When Ni (Fm-3m) is measured, the C12 is 147 GPa (cubic, single crystal, 298 K), the C44 is 122 GPa (fcc, single crystal) and the ordered moment is 0.6 μB (fcc, for Ni, 0 K, neutron diffraction). At the PBEsol level, nickel in Fm-3m, No. 225 shows an elastic stiffness constant C12 of 186.3 GPa, an elastic stiffness constant C44 of 148.9 GPa and a highest spin moment of any atom of 0.637 Bohr magnetons.
According to LDA, an isolated sheet of zirconium nitride chloride (uniaxial ΔL/L_0 = -1.5% along the in-plane direction orthogonal to a shortest lattice vector) has an ionization potential (IP) of 6.91 eV.
According to PET-OMat-S (machine-learned potential), Sb₃Ga₂PAs₄ in R3m, No. 160 (remark: doubtful: the cells may differ in a second way, such as a distortion that only some of them made, so their differences needn't come from the stated change) has a formation energy per atom of -0.06 eV atom⁻¹.
At the MACE-MPA-0 (machine-learned potential) level, HgZnOSe in P3m1, No. 156 shows a formation energy per atom of -0.48 eV atom⁻¹.
In the lab, AgIn2 (I4/mcm) shows a volume of 22.17 Å³/atom (diffraction). At the PBEsol level, AgIn2 in C2/m shows a V/N of 21.6 Å³/atom.
At the PBE+U level, Sr2IrCrO6 in P4/mmm shows a formation energy per atom of -2.30 eV atom⁻¹.
Measurements on EuGa4 (I4/mmm) find a saturation moment per atom of 1.38 μB (single crystal, in a saturating field, saturation magnetization). At the PBE level, EuGa₄ in I4/mmm, No. 139 shows a net spin moment of 1.37 μB per atom.
According to PBE, Ta₃Ni₃Ge₂Si in P-6, No. 174 has a V/N of 14.2 Å³/atom.